First-principles data

Li2AgBi (F-43m) was studied in r2SCAN, where its formation energy from the elements equals -0.41 eV/atom.
Within PBEsol, Ca2ScReO6 (Fm-3m) (remark: doubtful) is found to have a magnetization M of 0.06 Bohr magnetons per atom.
PdIrCo4Pt2 (P2/m) (superlattice period 1 + 1) was studied in PBEsol, where its ρ equals 14.94 g/cm³, its nearest-neighbor distance averaged over all atoms equals 2.597 angstrom, its a-axis length equals 4.603 angstrom, its unit cell dimension b equals 2.647 angstrom, its cell parameter along the c axis equals 8.574 angstrom and its lattice parameter β (conventional cell) equals 100.3 °.
Within LDA, an atomically thin sheet of BiSbSeTe2 (180°-twisted bilayer, Te-on-Bi stacking) (remark: doubtful) is found to have an IP of 5.70 eV.
NiPtFe2 (P4/mmm) (superlattice period 1 + 1) was studied in MS2, where its formation energy from the elements equals -0.15 eV/atom.
Within PBE, MoN (P63/mmc) is found to have a density of states N(E) averaged over approximately E_F ± 0.4 eV of 0.420 states/eV per atom.
Within PBEsol, InAlGaN2Sb (Cm) (superlattice period 2 + 2) is found to have a formation energy from the elements of -0.38 eV/atom.
RbAuTe (Pmma) was studied in r2SCAN (remark: doubtful: it includes the strain energy of another functional's geometry), where its formation energy from the elements equals -0.79 eV/atom.
An atomically thin sheet of InSbSe2Te was studied in r2SCAN (remark: doubtful), where its EA equals 5.07 eV.
YTaSi2 (Pmc2_1) was studied in PBE, where its calculated VBM–CBM gap equals 0.00 eV.
AgCuNiIn (P4/mmm) (1 + 1 superlattice) was studied in PBE, where its ρ equals 9.296 g/cm³, its nearest-neighbor distance averaged over all atoms equals 2.717 angstrom, its a-axis length equals 4.107 angstrom, its cell parameter along the c axis equals 7.306 angstrom, its mean Cu–neighbor distance (12 nearest neighbors) equals 2.823 angstrom and its mean Ni–neighbor distance (12 nearest neighbors) equals 2.778 angstrom.
Within PET-MAD-S 1.6 (machine-learned potential), ordered GeS0.5Te0.25Se0.25 (Pm) (superlattice period 1 + 1) (remark: doubtful: it relaxed to a cell whose proportions differ from the given one's by over 8%) is found to have a volume of 23.9 A^3/atom.
Within PBE, FeCoPt3PdNi2 (Pmm2) (superlattice period 2 + 2) is found to have a formation energy from the elements of -0.10 eV/atom.
An atomically thin sheet of WSeTe was studied in rVV10 (remark: doubtful: it includes the strain energy of another functional's geometry), where its formation energy from the elements equals -0.07 eV/atom.
ZrTiTa2W2 (Pmna) (2 + 2 superlattice) was studied in PBEsol, where its mean Zr–neighbor distance (6 nearest neighbors) equals 2.694 angstrom.
Within PET-MAD-S 1.6 (machine-learned potential), ordered In0.5Ga0.5Sb (P3m1) (superlattice period 1 + 1) is found to have a B_0 of 44 GPa.
AlInB2Sb4 (P-4m2) (1 + 1 superlattice) was studied in PBEsol, where its volume equals 24.4 A^3/atom.
cubic MgRbF3 was studied in PBE (remark: doubtful), where its harmonic mean of the directional hole effective masses equals 2.646 mₑ.
Within PBE, Cd2ZnS2Te (Imm2) is found to have an a-axis length of 4.214 angstrom, a unit cell dimension b of 4.280 angstrom, a cell parameter along the c axis of 18.03 angstrom, a ρ of 4.921 g/cm³, a nearest-neighbor distance averaged over all atoms of 2.543 angstrom and a mean S–neighbor distance (4 nearest neighbors) of 2.546 angstrom.
FeCoNi (I4mm) was studied in r2SCAN, where its density of states N(E) averaged over approximately E_F ± 0.4 eV equals 0.769 states/eV per atom, its degree of spin polarisation around E_F equals -67.53 % and its largest on-site spin moment equals 2.825 Bohr magnetons.
Ti2Mo2CN3 (P3m1) was studied in MACE-MPA-0 (machine-learned potential), where its volume equals 10.1 A^3/atom.
η-AuSn4 (Ccce) was studied in PBE, where its a-axis length equals 6.611 angstrom, its unit cell dimension b equals 11.97 angstrom, its cell parameter along the c axis equals 6.661 angstrom, its ρ equals 8.464 g/cm³, its nearest-neighbor distance averaged over all atoms equals 2.914 angstrom and its mean Sn–neighbor distance (4 nearest neighbors) equals 3.012 angstrom. When it is measured, a = 6.516 Å (298 K, Bond X-ray diffractometry, on the paper's own axes). When AuSn4 (η, PtSn4 type, Aea2) is measured, the density is 9.2 g/cm³.
Within LDA, NbWS3Te (P3m1) (superlattice period 2 + 2) (remark: doubtful) is found to have a density of states N(E) averaged over approximately E_F ± 0.4 eV of 0.453 states/eV per atom.
Within PBEsol, fcc nickel is found to have a density of states N(E) averaged over approximately E_F ± 0.4 eV of 1.565 states/eV per atom, a degree of spin polarisation around E_F of -69.32 % and a largest on-site spin moment of 0.664 Bohr magnetons. Experimentally, Ni (Fm-3m) has an ordered moment of 0.6 μB (fcc, for Ni, 0 K, neutron diffraction).
Tl2Al2SSe3 (P3m1) was studied in PET-OMAD-S+D3(BJ) (machine-learned potential), where its Voigt–Reuss–Hill shear modulus equals 18.44 GPa, its Young's modulus E in the Hill approximation equals 48.16 GPa, its elastic stiffness constant C11 equals 75.43 GPa, its elastic stiffness constant C12 equals 30.56 GPa, its elastic stiffness constant C13 equals 24.71 GPa and its elastic stiffness constant C33 equals 63.41 GPa.
KLaHfTiO6 (Pm) (1 + 1 superlattice) was studied in PBEsol (remark: doubtful), where its harmonic mean of the directional hole effective masses equals 1.401 mₑ.
A sheet of Bi2Te3 (two layers, turned 180°, Te over a deeper Te) was studied in r2SCAN+rVV10, where its IP equals 5.32 eV.
Within LDA, Be2Fe2CoNiSi2 (P-4m2) (1 + 1 superlattice) is found to have a density of states N(E) averaged over approximately E_F ± 0.4 eV of 0.363 states/eV per atom.
ordered AlP0.25As0.5Sb0.25 (Amm2) was studied in PBE, where its electron band mass equals 0.14 mₑ.
Within PBE+SOC, RuIr (P4/mmm) (1 + 1 superlattice) is found to have a density of states N(E) averaged over approximately E_F ± 0.4 eV of 0.989 states/eV per atom.
MoVTeSSe2 (P3m1) (superlattice period 2 + 2) was studied in r2SCAN, where its density of states N(E) averaged over approximately E_F ± 0.4 eV equals 0.235 states/eV per atom, its degree of spin polarisation around E_F equals -4.01 % and its largest on-site spin moment equals 1.205 Bohr magnetons.
Within LDA+SOC, Ta2Nb2Si3Ge (Pm) is found to have a density of states N(E) averaged over approximately E_F ± 0.4 eV of 0.439 states/eV per atom.